r²SCAN+rVV10 gives Sm4(HO2)(SeO4)4(OH)3·4H2O [P1] a D_calc of 4.41 g/cm³ and a formation energy with respect to competing phases of 22 meV per atom.
r²SCAN+rVV10 predicts that the (001) surface of InTi3S6 [C2/m] has a specific surface energy of 0.25 J/m².
r²SCAN+rVV10 gives Cs3SiB11H2 [I4mm] a modulus of elasticity in shear of 29 GPa and a Young's modulus of elasticity of 73 GPa.
DFT (r2SCAN) predicts that Ti2TaO2N [Pm] has a heat of formation of -2.21 eV/atom.
r²SCAN+U gives LaBi8Fe7(BO3)16 [P-1] an atomic volume of 11.1 Å³/atom.
r²SCAN+rVV10 gives PtSnI6 [R-3] an atomic volume of 36.2 Å³/atom.
DFT (r2SCAN) predicts that the (10-1) surface of Ta2VC3 [C2/m] has a specific surface energy of 1.62 J/m².
DFT (r2SCAN) gives In5Zr5Nb4N6 [P3m1] a D_calc of 7.85 g/cm³, a cohesive energy of the solid of 5.86 eV/atom and a density of states at the Fermi level of 0.204 per eV per atom.
DFT (r2SCAN) gives CaLaCu3Si [Cmmm] an average energy of a set of vacancies of 1.52 eV.
DFT (r2SCAN) gives Sr2Ca3LaCu2Zn4Si6 [C2/m] a D_calc of 4.21 g/cm³, a formation energy with respect to competing phases of 11 meV per atom, a cohesive energy of the solid of 3.61 eV/atom and a density of states at the Fermi level of 0.16 per eV per atom.
r²SCAN+rVV10 gives Cs5La12Ga18Ge10 [Pmm2] a relative area of the most exposed facet family in the Wulff construction of 85 % and an equilibrium crystal shape (ECS) flatness of 8.69.
HSE06 with spin-orbit coupling predicts that SrPdTe [P213] has a difference between the direct and fundamental band gaps (HSE06+SOC) of 0.00 eV and an Eg(HSE06) − Eg(HSE06+SOC) of 0.14 eV.
DFT (r2SCAN) gives YPd [P213] a D_calc of 7.11 g/cm³, a formation energy with respect to competing phases of 173 meV per atom, a cohesive energy of the solid of 4.86 eV/atom and a density of states at the Fermi level of 0.56 per eV per atom.
hybrid DFT (HSE06) gives alpha-PtO2 [P-3m1] a theoretical Eg (direct) of 3.51 eV and a theoretical Eg (with SOC) of 2.98 eV. In the lab, PtO2 (P-3m1) shows a band gap of 1.3 eV (film, optical).
DFT (r2SCAN) gives VOsIrZn [P4/nmm] a magnetic moment per atom of 0.00 μ_B/atom.
hybrid DFT (HSE06) gives Nd3YSe6 [R3] (remark: 4f levels left out) a theoretical Eg (direct) of 3.04 eV and a theoretical Eg (with SOC) of 2.69 eV.
DFT (r2SCAN) predicts that the (11-1) surface of Zn2Ge3O8 [C2/c] has a specific surface energy of 1.10 J/m².
HSE06, as a correction to r²SCAN predicts that the (001) surface of BaBi6O4(PO4)4 [P-1] has an electron affinity χ calculated with HSE06 of 1.84 eV and a HSE06-calculated ionization energy (IE) of 6.72 eV.
hybrid DFT (HSE06) gives NiGa2O4 [P4122] a theoretical Eg (direct) of 3.70 eV, a D_calc of 6.17 g/cm³ and a formation energy with respect to competing phases of -48 meV per atom. Experiment gives NiGa2O4 (alloy, Fd-3m) a band gap of 3.8 eV (film, spectroscopic ellipsometry).
r²SCAN+rVV10 predicts that a neutral Ag vacancy in Ag4PbCd2SnS8 [P-4] (Ag-rich) has a defect formation enthalpy ΔHf of 0.97 eV.
r²SCAN+U gives ZnMo2O4 [P2] a bulk modulus B of 124 GPa.
DFT (r2SCAN) predicts that the (111) surface of ZrAl2Ge [Pmma] has a specific surface energy of 1.19 J/m².
DFT (r2SCAN) gives SrO2·8H2O [P2/c] a D_calc of 1.99 g/cm³, a formation energy with respect to competing phases of 37 meV per atom and a cohesive energy of the solid of 3.66 eV/atom. Experiment gives SrO2(H2O)8 (tetragonal, P4/mcc) a density of 1.95 g/cm³.
DFT (r2SCAN) gives Hf2Ge2H [Amm2] a magnetic moment per atom of 0.00 μ_B/atom.
DFT (r2SCAN) predicts that a neutral Y vacancy (V_Y) in LuY4Co4Al3 [Cmcm] (Y-rich) has a defect formation enthalpy ΔHf of 2.48 eV.
r²SCAN+rVV10 gives Ca15MgBi8I8 [Pc] a modulus of elasticity in shear of 18 GPa and a Young's modulus of elasticity of 44 GPa.
DFT (r2SCAN) predicts that Pa3Ge [Pm-3m] has a magnetic moment per atom of 0.00 μ_B/atom.
DFT (r2SCAN) predicts that the (011) surface of V7Mn6Fe2 [P2/m] has a specific surface energy of 2.28 J/m².
r²SCAN+rVV10, against HSE06's band edges predicts that H in an interstitial position (H_i) in SrAg2SiS4 [I222] has a donor ionization energy ΔED from the conduction band edge of 1.29 eV, an energy of the defect's acceptor level (E_VBM = 0) of 0.40 eV, a trap depth of the deepest defect level, relative to the nearest band edge of 0.40 eV and a ΔE_form(H_i, q = +1) at the VBM of 1.58 eV.
a learned potential, on slabs that it relaxed and DFT didn't predicts that KBa6TiRu4O18 [P-3m1] (face: (0 0 1)) has an area-weighted surface energy of the Wulff shape (MLIP-relaxed slabs, no DFT relaxation) of 0.74 J/m², a surface area share of the dominant form in the equilibrium morphology (slabs relaxed by ML potential, not DFT) of 47 %, an equilibrium crystal shape (ECS) flatness (slabs relaxed by ML potential, not DFT) of 1.96, an equilibrium morphology elongation (slabs optimised with an ML potential, not with DFT) of 1, a Wulff shape sphericity (MLIP-relaxed slabs, no DFT relaxation) of 0.83 and a proportion of the equilibrium habit covered by {001} faces, based on MLP-relaxed slabs without DFT re-relaxation of 47 %.
DFT (r2SCAN) gives CaBiZnO2(AsO4) [P21/c] a theoretical bandgap energy of 3.71 eV.
r²SCAN+rVV10 gives NiAl2S4 [P-3m1] a D_calc of 2.96 g/cm³, a formation energy with respect to competing phases of 15 meV per atom and a cohesive energy of the solid of 4.56 eV/atom.